Simulation summary

At the r2SCAN meta-GGA level, Al2Sr (Imma) (lattice constants a < c < b) shows a lattice parameter a of 4.803 Å, a b-axis length of 7.926 Å and a unit-cell parameter c of 7.915 Å. Experiment gives it a = 4.801, b = 7.905, c = 7.974 Å (diffraction, on the paper's own axes).
At the r²SCAN+rVV10 level, Ni(CO)4 adsorbed on bare NiSi(010), in the setting Pnma, whose b is the shortest axis (coverage 0.89 per nm², reacted: split into NiC3O3 (on Ni and Si) and CO (on Ni), 1 Ni-C bond opened) (remark: not checked against measurements; the thin slab distorts; the surface is metastable, as it has a lower form; other products may be lower) shows a reactive chemisorption energy, gas-phase reference (negative = exothermic) of -2.58 eV.
At the HSE06-D3(BJ)//r²SCAN+rVV10 level, the reaction [C5H9O2]* + Hf(NMe2)4 → NMe2* + [C5H9O2]Hf(NMe2)3 (Hf(NMe2)4 = tetrakis(dimethylamido)hafnium) at a full inhibitor layer of pivalic acid (bound by tBuCOOH + OH* → C5H9O2* + H2O; 2.8 per nm²), less one molecule per cell, on non-crystalline SiO2 with 4.1 surface OH groups per square nanometer (1.45 nm² surface unit cell) (remark: not checked against measurements; an unconfirmed saddle; one patch of a glass that a learned potential made; the slab has a lower form) shows a transition-state level, with the zero of energy at the separated reactants of 0.42 eV and a reaction barrier from the adsorbed state of 1.43 eV.
According to HSE06+rVV10 on r²SCAN+rVV10 geometries, Ag adatom on freestanding 1H-MoS2 (monolayer, ε = 2% biaxial tension) with one S vacancy on each side, nearest to each other (adsorption configuration, supercell of 79 atoms excluding the adatom) has a HOMO level, with the atom-side vacuum level as zero of -5.69 eV and a lowest unoccupied level relative to vacuum on the atom side of -4.56 eV.
At the r²SCAN+rVV10 level, the Cu_6 cluster on OH/H-terminated Si(100)-(2×1) (one OH and one H per dimer, all OH on the same side of the dimer row) (minimum-energy surface-parallel geometry) (remark: an atom lies within the surface; the flat form isn't level) shows a shortest intracluster Cu–Cu distance of 2.26 Å, a shortest adsorbate–H(surface) distance of 1.66 Å, a cluster net charge from Bader analysis of -0.39 e, a net spin magnetisation of the cluster by Hirshfeld partitioning of 0.0 μB and an adhesion energy from a single-point free-cluster reference at the supported geometry (positive if bound) of 6.59 eV.
According to RPBE ΔSCF on r²SCAN+rVV10 geometries, a C atom (bonded to 2 C and O, and to Ta of the surface) of intact adsorbed hexafluoroacetylacetone (enol) on clean c-TaN(100) with a distorted structure (0.65 nm⁻² coverage) (remark: not checked against measurements; the thin slab distorts; the surface is metastable, as it has a lower form; the slab is probably too thin, so it may be 0.4 eV off) has a core-level C 1s binding-energy shift (relative to C bonded to O and 2 C in gaseous Hhfac, 1.31, 1.36 and 1.52 Å from its heavy neighbours, after adding the adsorbate-free surface's work function) of -4.53 eV.
At the r²SCAN-D4//ωB97X-D3(BJ) level, the gas-phase protolysis Mo(CH2CHCH2)Cp(CO)2 + CH3OH → Mo(CH3O)Cp(CO)2 + CH3CHCH2 (remark: the same calculation in ωB97M-V missed its lab check on activation energies; part of the path wasn't followed, so the barrier may be higher) shows an activation enthalpy ΔH‡ at 298 K for the singlet pathway from isolated reactants of 62.4 kJ/mol.
According to DFT (PBEsol), the Ruddlesden-Popper phase Sr4Ti3O10 ((001) film at +0.5% biaxial strain, space group Cmc21, the ideal Ruddlesden-Popper cell's axes a ≤ b) (remark: not checked against measurements; functionals disagree on whether it's polar; the cell is polar, so this may be a frozen ferroelectric's response; its symmetry isn't settled) has an ionic polarization calculated from formal charges of 4.5 μC/cm².
According to ωB97M(2)//PBE0-D3(BJ), gaseous WHF3 has a relative energy of the broken-symmetry singlet (triplet = 0) of 35.5 kJ/mol.
According to r²SCAN on r²SCAN+rVV10 geometries, a surface Ir atom (bonded to 9 Ir, and to N of the adsorbate; 0.1 Å above the adsorbate-free surface's top heavy atom; one of 2 alike) beside the adsorbed product of the step SiMe3* → SiMe2* + Me* (earlier: SiMe3(NMe2) dissociates at its bond to NMe2) on bare Ir(111) (coverage 0.98 per nm²) (remark: the product may have lower forms) has a Bader atomic charge q(Ir) in the electronic ground state of 0.12 e and a Bader charge on Ir in the core-hole state, including the charge of the hole of -0.04 e.
At the r²SCAN+rVV10 level, Ga adatom on pristine freestanding monolayer h-BN (at the energy maximum along the penetration reaction coordinate) shows a deformation energy of the sheet of 12.12 eV.
At the LAK on r²SCAN geometries level, an O vacancy (charge +1; the missing O was bonded to 4 Zn; nearest metals Zn at 1.8 Å, Zn at 2.3 Å, Zn at 2.5 Å, Zn at 2.7 Å and Zn at 3.1 Å) in amorphous Ga-Zn-O with Ga:Zn = 1:5 (remark: not checked against measurements; a learned potential made the glass; it may ionize in a larger cell; this form is never the stable one in HSE06) shows an rms EPR linewidth ΔB_rms (whole pattern, In, Ga and H hyperfine structure) of 4.1 mT, an rms EPR linewidth ΔB_rms (whole pattern, In, Ga and H hyperfine structure, top-contributing nucleus left out) of 2.3 mT and a spin participation number divided by the number of atoms in the cell (N ≈ 150) of 0.053.